DFT results

## SiPdGe (space group Pnma)
LDA results
remark: doubtful: it includes the strain energy of another functional's geometry
E_form: -0.18 eV per atom

## Hf4Al3 (space group No. 191), +4.5% biaxial strain parallel to (0001)
GGA-PBEsol results
calculated Eg: 0.00 eV

## Cu3AgTiTe4 (space group I222)
r²SCAN results
electron effective mass: 0.84 m_0

## Pt8Ni (space group No. 139)
LDA results
remark: doubtful: it includes the strain energy of another functional's geometry
E_form: -0.02 eV per atom

## La8As2Te4SeS (space group No. 12)
PET-OMat-S (machine-learned potential) results
arithmetic mean of the Voigt and Reuss shear moduli: 28.88 GPa
VRH Young's modulus: 74.47 GPa
Voigt-Reuss-Hill Poisson ratio ν_VRH: 0.289
longitudinal sound velocity vl (polycrystalline): 3.938 km/s
vt (polycrystal): 2.145 km/s
θD from the mean sound velocity: 226.4 K

## HfTiAsSb (space group No. 186)
HSE results
second-order elastic constant C33: 173.8 GPa
second-order elastic constant C44: 96.68 GPa
Voigt-Reuss-Hill Poisson ratio ν_VRH: 0.254
longitudinal sound velocity vl (polycrystalline): 4.548 km/s
vt (polycrystal): 2.612 km/s
θD from the mean sound velocity: 313.0 K

## MgZr3Ir2NiIn2 (space group No. 38)
SevenNet-0 (machine-learned potential) results
E_form: -0.56 eV per atom

## Pb2YNbO6 (space group No. 12), +1.6% biaxial strain parallel to (001)
HSE results
a: 10.15 Å
unit cell dimension b: 5.937 Å
cell parameter along the c axis: 5.911 Å
density: 7.938 g/cm3
nearest-neighbor distance averaged over all atoms: 2.138 Å
minimum distance from Y to its nearest neighbors: 2.259 Å

## MgLa2GeO6 (space group No. 148), -1% biaxial strain parallel to (0001)
HSE results
cell volume per atom: 11.5 A^3/atom

## W2Co3PtNi2 (space group Pmm2), +0.75% uniaxial strain along [001]
N12 results
cell volume per atom: 12.1 A^3/atom

## CsTaH6 (space group No. 148)
GGA-PBEsol results
harmonic mean of the directional hole effective masses: 1.244 m_0

## TaOBr3 (tantalum oxytribromide) (space group No. 39)
HSE06+D3 results
calculated minimum direct band gap: 3.571 eV
harmonic mean of the directional hole effective masses: 3.013 m_0

## C2H2BClF3N (space group No. 2)
HSE06+D3(BJ) results
calculated Eg: 6.44 eV

## Mg2AlNbO6 (space group No. 225)
HSE results
calculated minimum direct band gap: 3.157 eV

## TiNi2Ga (space group No. 123), (001)-plane biaxial strain: +1.6%, cell clamped out of plane
GGA-PBEsol results
average DOS within approximately ±0.2 eV of the Fermi level: 0.816 states/eV per atom
average Fermi velocity: 2.489 10⁵ m/s
elastic strain energy: 6.196 meV per atom
mean in-plane normal stress in the tension-positive convention: 5.615 GPa

## CsPrCdSe3 (space group Cmcm)
MACE-MPA-0 (machine-learned potential) results
cell volume per atom: 34.6 A^3/atom
expt.: volume = 32.43 Å³/atom (153 K, diffraction)